Simulation summary

formula & symmetry & system & functional & remark & result & lab value \\
\hline
Sr2Pt3AuGa4 & P-4m2 & - & DFT (PBEsol) & - & cell volume per atom 20.0 Å^3/atom & - \\
L12 Co₃Ti & Pm3̄m & +1.6% uniaxial strain along [111] & DFT (PBEsol) & doubtful & total magnetic moment per atom 0.69 μB per atom & - \\
TaSrNO₂ & Pmc2₁ & - & DFT (PBEsol) & - & cell volume per atom 13.1 Å^3/atom & - \\
InPd₂RuMg₃Ge₂ & Amm2 & - & r2SCAN meta-GGA & - & DOS near E_F (about ±0.2 eV) 0.400 states/eV per atom; Voigt–Reuss–Hill shear modulus 38.71 GPa; VRH Young's modulus 103.5 GPa; Poisson's ratio (Hill) 0.336; longitudinal sound velocity v_l (polycrystalline) 4.705 km s⁻¹; shear sound speed (polycrystalline) 2.337 km s⁻¹ & - \\
CrNaF₆ & Fm3̄m & - & r2SCAN meta-GGA & - & total magnetic moment per atom 0.12 μB per atom & - \\
P₈TeSe₁₁ & P1 & - & rev-vdW-DF2 & doubtful & directionally averaged hole effective mass (harmonic mean) 0.566 m_0 & - \\
CsInMo2O8 & P-3m1 & -1.2% uniaxial strain along [11-20] & HSE06 hybrid DFT & - & mean strain normal to the load axis 0.491 % & - \\
WMo₂V₈Hf & P3m1 & - & DFT (PBEsol) & - & computed band-gap energy 0.00 eV & - \\
GaTiIr₂ & Fm3̄m & - & r2SCAN meta-GGA & - & DOS near E_F (about ±0.2 eV) 1.225 states/eV per atom; Fermi-surface average of v_F 1.943 10⁵ m/s & - \\
Cu2HgSnTe4 & I-42m & -1.5% biaxial strain in the (100) plane & r2SCAN meta-GGA & - & cell volume per atom 29.9 Å^3/atom & - \\
C₆H₄BBrO₂ & C2/c & - & HSE06+D3 & - & cell parameter a 10.69 Å; cell parameter along the b axis 10.10 Å; lattice constant c 7.296 Å; ρ 1.933 g/cm³; mean nearest-neighbour distance 1.244 Å; conventional unit cell angle β 119.8 degrees & a = 10.725, b = 10.068, c = 7.208 Å (120 K, X-ray diffraction, on the paper's own axes) \\
C₁₆H₂₈CuN₂O₂ & C2/c & -1.5% biaxial strain in the (100) plane & mBEEF & - & max. atomic spin moment m_s 0.629 μ_B & - \\
Sn₂TiS₃Se₃ & R3 & - & r²SCAN+rVV10 & - & computed lowest direct bandgap 0.749 eV & - \\
CrRu5Si4 & P4/mmm & - & PET-OMat-S (machine-learned potential) & not the ground state & Voigt–Reuss–Hill shear modulus 116.6 GPa; VRH Young's modulus 300.6 GPa; stiffness matrix element C11 431.3 GPa; stiffness matrix element C12 112.3 GPa; stiffness matrix element C13 154.4 GPa; stiffness matrix element C33 432.9 GPa & - \\
4H-zinc sulphide & - & - & DFT (PBEsol) & - & computed band-gap energy 2.13 eV & band gap = 3.85 eV (4H) \\
V7Mn & I4/mmm & - & MACE-MPA-0 (machine-learned potential) & without LO-TO splitting & highest phonon wavenumber at q = 0 (without LO–TO splitting) 300 cm^-1 & - \\
Al₂Tl₂Se₃Te & Pm & - & rev-vdW-DF2 & - & heat of formation -0.44 eV per atom & - \\
Fe₃Mo & Pm3̄m & - & PBEsol+DMFT & - & largest persistent d-electron local moment in the paramagnet 0.547 μ_B; highest instantaneous on-site magnetic moment of the d electrons 1.867 μ_B; quasiparticle mass renormalisation 1.764 & - \\
InRb₂Br₄Cl & I4mm & - & CAM-B3LYP & - & computed lowest direct bandgap 6.545 eV & - \\
C₆N₄ (TCNE) & P2₁/c & - & HSE06+D3 & - & cell parameter a 6.957 Å; cell parameter along the b axis 6.125 Å; lattice constant c 9.586 Å; ρ 1.343 g/cm³; mean nearest-neighbour distance 1.194 Å; conventional unit cell angle β 129.1 degrees & b = 6.214 Å (295 K, diffraction, on the paper's own axes) \\
WNb₆TaC₄ & P3m1 & -0.5% biaxial strain in the (0001) plane & HSE06 hybrid DFT & - & cell volume per atom 13.6 Å^3/atom & - \\
Zr6FeHg5 & Immm & - & HSE06 hybrid DFT & - & computed band-gap energy 0.00 eV & - \\
In2B2PAs3 & Cm & - & DFT (PBEsol) & - & cell volume per atom 19.4 Å^3/atom & - \\
Ta₂Hf₂S₅Se₃ & P3m1 & at 1.5 GPa & r²SCAN+D3(BJ) & - & DOS near E_F (about ±0.4 eV) 0.326 states/eV per atom & - \\
Mg2GaAl3O8 & R3m & +1.2% biaxial strain in the (10-10) plane & evGW0@r²SCAN & - & computed lowest direct bandgap 6.577 eV & - \\
Ni₃Ru₃Ge₂Si₂ & Cm & -0.5% biaxial strain in the (010) plane & SevenNet-l3i5 (machine-learned potential) & - & cell volume per atom 14.3 Å^3/atom & - \\
SiSe₂ (silicon diselenide) & P3̄m1 & -2% uniaxial strain along [11-20] & rev-vdW-DF2 & - & strain energy 4.251 meV per atom; stress along the uniaxial loading direction (positive for tension) -3.154 GPa & - \\
Cu₇Co₂ & P3̄1m & - & PBEsol+SOC & - & total magnetic moment per atom 0.32 μB per atom & - \\
Ti2NbTe4 & C2/m & - & r2SCAN meta-GGA & - & cell parameter a 14.60 Å; cell parameter along the b axis 3.865 Å; lattice constant c 7.055 Å; ρ 6.601 g/cm³; mean nearest-neighbour distance 2.785 Å; conventional unit cell angle β 117.9 degrees & - \\
ZrSc₄S & C2/c & - & MACE-MPA-0 (machine-learned potential) & - & heat of formation -0.54 eV per atom & - \\
C₃H₁₂GaN & R3m & at 4 GPa & BEEF-vdW & - & computed lowest direct bandgap 5.943 eV & - \\
SnPd₄Sb & P4mm & on the lattice of Ag4SnSb & HSE06 hybrid DFT & - & computed band-gap energy 0.00 eV & - \\